Calculated properties

Crystal, Space group, System, experiment, Method, Remark, Result
Ca2Zn5Al2, "P4/mmm, #123", on the lattice of Ca2Ag5Al2, -, HSE06, doubtful, DOS near E_F (about ±0.2 eV) 0.327 states/eV per atom
Zr4NbN4, "I4/m, #87", on the lattice of Ti4NbN4, -, r2SCAN, -, average nearest-neighbour interatomic distance 2.115 angstrom; mean Zr-site bond distance (CN = 5) 2.136 angstrom
MoSe2, "P21/m, #11", -, -, PBEsol+DMFT, -, largest long-lived d-shell local moment in the paramagnetic state 0.061 Bohr magnetons; maximum equal-time d-shell moment 1.734 Bohr magnetons; quasiparticle mass enhancement 1.063
K2TaAlO6, "Fm-3m, #225", -, -, r2SCAN, -, cell volume per atom 11.9 A^3/atom
DyRuNi, "Imma, #74", -, -, PBEsol, -, DOS near E_F (about ±0.2 eV) 2.699 states/eV per atom; near-E_F spin polarization -70.50 %; max. atomic spin moment m_s 4.701 Bohr magnetons
Sc6As4TeS, "C2/m, #12", -, -, r2SCAN, -, DOS near E_F (about ±0.4 eV) 0.347 states/eV per atom
hexagonal La2O2S, "P-3m1, #164", -1% uniaxial strain along [1-100], -, r2SCAN, -, ΔE vs. the undeformed cell 0.821 meV atom⁻¹; uniaxial stress σ (positive in tension) -1.236 GPa
MgMn2B2, "I4/mmm, #139", -, -, LDA, -, cell volume per atom 9.6 A^3/atom
Au2CuGe4, "R-3m, #166", -, -, HSE06, without LO-TO splitting, ω_max(Γ) 222 1/cm
BaLi4As2, R-3m, on the lattice of BaLi4Sb2, -, r2SCAN, -, average electron effective mass 0.46 m_0
CmPt2, "Fd-3m, #227", +1% uniaxial strain along [111], -, r2SCAN, -, DOS near E_F (about ±0.2 eV) 0.394 states/eV per atom; near-E_F spin polarization 21.57 %; max. atomic spin moment m_s 6.589 Bohr magnetons
ZnIn2Se4, "R3m, #160", +1% biaxial strain in the (0001) plane, unstrained ZnIn2Se4 (I-4): volume = 26.60 Å³/atom (diffraction), r²SCAN+D3(BJ), -, cell volume per atom 26.4 A^3/atom
Co4Pt5Zn, P4/mmm, -, -, rMS-RPBEl, -, net magnetic moment μ 0.93 μ_B/atom
Pb7Se3Te4, "R-3m, #166", R-3m order with 29% unlike pairs, -, PBEsol, -, configurational energy (R3m ordering taken as zero) -0.048 meV atom⁻¹
Zn3InAlSe6, "R3, #146", -, -, HSE06, -, ΔE_f -0.85 eV per atom
BaSrCrSnO6, "F-43m, #216", -, -, LAK, -, net magnetic moment μ 0.20 μ_B/atom
Mg6SnSiO2, "P4/mmm, #123", -, -, SevenNet-l3i5 (machine-learned potential), -, Hill shear modulus 30.21 GPa; aggregate Young's modulus Y (VRH) 80.71 GPa; C11 126.4 GPa; C12 55.77 GPa; C13 63.56 GPa; C33 118.2 GPa
V2O5, "Pbam, #55", +4.5% shear strain between [010] and [001], V2O5 (phase not stated): optical gap = 2.2 eV (undoped), r2SCAN, -, calculated E_g 1.55 eV
CaYLi2Pb2, P-3m1, -, -, LDA, -, DOS near E_F (about ±0.2 eV) 0.467 states/eV per atom
C12H10Br2ZnN2O4, "P-1, #2", -, -, r²SCAN+D3(BJ), -, ΔE_f -0.44 eV per atom
Ti4MoCu3, "P4/mmm, #123", -, -, MACE-MPA-0 (machine-learned potential), -, cell volume per atom 14.9 A^3/atom
C12H12N2S2, "P-1, #2", at 3 GPa, -, B3PW91, -, calculated direct band gap 3.833 eV
SrLi2Pt, Cmcm, -, -, r2SCAN, -, cell volume per atom 22.7 A^3/atom
CaSbO3, R-3, +4.5% shear strain between [11-20] and [0001], -, SevenNet-l3i5 (machine-learned potential), -, ΔE vs. the undeformed cell 4.608 meV atom⁻¹; stress in shear 2.316 GPa
CsLiZnS2, "I-4m2, #119", -, -, PET-MAD-S 1.6 (machine-learned potential), -, Hill shear modulus 22.39 GPa; aggregate Young's modulus Y (VRH) 54.29 GPa; C11 77.03 GPa; C12 6.41 GPa; C13 16.78 GPa; C33 51.34 GPa
BaLaMn2S5, "P4/mmm, #123", -0.75% biaxial strain in the (001) plane, -, PBEsol, -, cell volume per atom 21.2 A^3/atom
Ga4N2PAs, P3m1, P3m1 order with 40% unlike pairs, -, revTPSS, -, DOS near E_F (about ±0.4 eV) 0.083 states/eV per atom
B6As, "R-3m, #166", -, -, PBEsol, -, ΔE_f -0.17 eV per atom
LiNbO3-type ZnGeO3, -, -2.4% biaxial strain in the (11-20) plane, -, LDA, -, median optical transition energy 9.528 eV; ΔE vs. the undeformed cell 14.76 meV atom⁻¹; mean biaxial stress (tension positive) -10.48 GPa
MnPd5, Amm2, +0.75% uniaxial strain along [100], -, r2SCAN, doubtful: the result may have an error that comes from the set-up or the analysis, max. atomic spin moment m_s 4.315 Bohr magnetons
NaK3ZrSe2S2, "Cmm2, #35", -, -, PBEsol, -, average electron effective mass 0.77 m_0
Zn3Se2Te, "I-4m2, #119", -, -, PET-MAD-S 1.6 (machine-learned potential), -, C44 37.77 GPa; Poisson's ratio (Voigt–Reuss–Hill average) 0.281; v_L (polycrystal) 4.136 km s⁻¹; transverse wave speed c_T in a polycrystalline solid 2.281 km s⁻¹; Debye temperature Θ_D from the average sound velocity 260.3 K